Simulation summary

Crystal, Space group, System, Theory, Remark, Result, measured
ZrNiGe half-Heusler, -, (001) in-plane biaxial strain of +3%, r2SCAN meta-GGA, -, D_calc 7.068 g/cc; mean NN distance 2.572 Å; minimum distance from Ni to its nearest neighbors 2.572 Å; longest Ni bond length in the first coordination shell 2.572 Å; ε⊥ (normal to the (001) plane) -1.831 %, -
CaCN2, "C2/m, #12", -, PET-OMAD-S (machine-learned potential), -, shear modulus (VRH average) 15.72 GPa; Young's modulus E in the Hill approximation 43.91 GPa; Poisson's ratio from the Hill-averaged bulk and shear moduli 0.397; longitudinal sound speed in the polycrystalline material 6.282 km s⁻¹; transverse elastic wave velocity in the polycrystal 2.597 km s⁻¹; θD^el 360.7 K, -
Ti3Mn3IrRh2Sn3, Imm2, -, TM, doubtful: the cell isn't fully relaxed, electron effective mass 1.92 mₑ, -
V2O5, "C2/m, #12", with the lattice vectors of Nb2O5, DFT-LDA, -, calculated lowest direct bandgap 0.846 eV, "unstrained V2O5 (Pmmn): smallest direct gap 2.3 eV (powder, diffuse reflectance)"
WZnAl2, I-4m2, -, SevenNet-0 (machine-learned potential), without LO-TO splitting, ω_max(Γ) 289 cm⁻¹, -
TiRu2Ni, P4/mmm, -, r2SCAN meta-GGA, -, softest optical mode frequency at q = 0 (negative if unstable) 140.3 cm⁻¹, -
ScPt8, "I4/mmm, #139", -, DFT (PBEsol), -, density of states N(E) averaged over approximately EF ± 0.2 eV 0.930 states/eV per atom; shear modulus (VRH average) 98.05 GPa; Young's modulus E in the Hill approximation 261.2 GPa; c11 409.3 GPa; c12 157.5 GPa; c13 212.3 GPa, -
Rb2InBiI6, "R3, #146", -, DFT (PBEsol), without LO-TO splitting, ω_max(Γ) 107 cm⁻¹, -
Zr2V3Cr, "R-3m, #166", -, r2SCAN meta-GGA, -, density of states N(E) averaged over approximately EF ± 0.2 eV 1.234 states/eV per atom, -
chalcopyrite CuGaSe2, I-42d, at 2 GPa, PET-OMAD-S (machine-learned potential), -, V/N 20.9 Å³/atom, "CuGaSe2 (I-42d) at ambient pressure: volume 21.76 Å³/atom (293 K, diffraction)"
BaCa5Sr3Mg3, "Cmm2, #35", -, DFT (PBEsol), -, density of states N(E) averaged over approximately EF ± 0.4 eV 1.133 states/eV per atom; shear modulus (VRH average) 9.71 GPa; Young's modulus E in the Hill approximation 24.54 GPa; maximum phonon frequency at Γ (simulation cell) 188.0 cm⁻¹; ΔE_mix vs. P4/mmm Ba2SrMg and P4/mmm Ca2SrMg 3.973 meV per atom; Poisson's ratio from the Hill-averaged bulk and shear moduli 0.263, -
ordered AlP0.4As0.6, "I-4m2, #119", -, HSE06 hybrid DFT, -, calculated band gap Eg 2.10 eV, -
ordered In0.5Ga0.5P0.75Sb0.25, "Cmm2, #35", -, rVV10, doubtful: it includes the strain energy of another functional's geometry, formation energy from the elements -0.18 eV/atom, -
PtAg, "Pmmn, #59", -, AM05, -, V/N 15.7 Å³/atom, -
NiSnO3, "R-3, #148", uniaxial strain ε = -1.5% along [11-20], DFT (PBEsol), -, V/N 11.0 Å³/atom, -
RhNi2Mg3, "P4/mmm, #123", -, MS-B86bl, -, formation energy from the elements -0.22 eV/atom, -
HfZrC, "P3m1, #156", -, PET-OMAD-S (machine-learned potential), -, V/N 16.5 Å³/atom, -
SrLaAu2P2, "P-3m1, #164", -, PET-OMAD-S (machine-learned potential), -, softest optical mode frequency at q = 0 (negative if unstable) 63.35 cm⁻¹, -
Ca3N2, "P6_3/mmc, #194", -, PET-OMAD-S (machine-learned potential), -, c44 42.51 GPa; Poisson's ratio from the Hill-averaged bulk and shear moduli 0.301; longitudinal sound speed in the polycrystalline material 6.545 km s⁻¹; transverse elastic wave velocity in the polycrystal 3.491 km s⁻¹; θD^el 438.4 K, -
SiGeO4, P1, at 2 GPa, MACE-MPA-0 (machine-learned potential), without LO-TO splitting, ω_max(Γ) 1079 cm⁻¹, -
ScCuS2, P3m1, -, r2SCAN meta-GGA, -, formation energy from the elements -1.52 eV/atom, -
Zr2N2O, I4/mmm, +0.8% biaxial strain in the (001) plane, r2SCAN0, -, calculated band gap Eg 3.68 eV, -
LaSc2RhZn2, I4mm, -, SG4, -, density of states N(E) averaged over approximately EF ± 0.4 eV 0.824 states/eV per atom, -
Ni4PtAl5, "P4/mmm, #123", -, r2SCAN meta-GGA, -, calculated band gap Eg 0.00 eV, -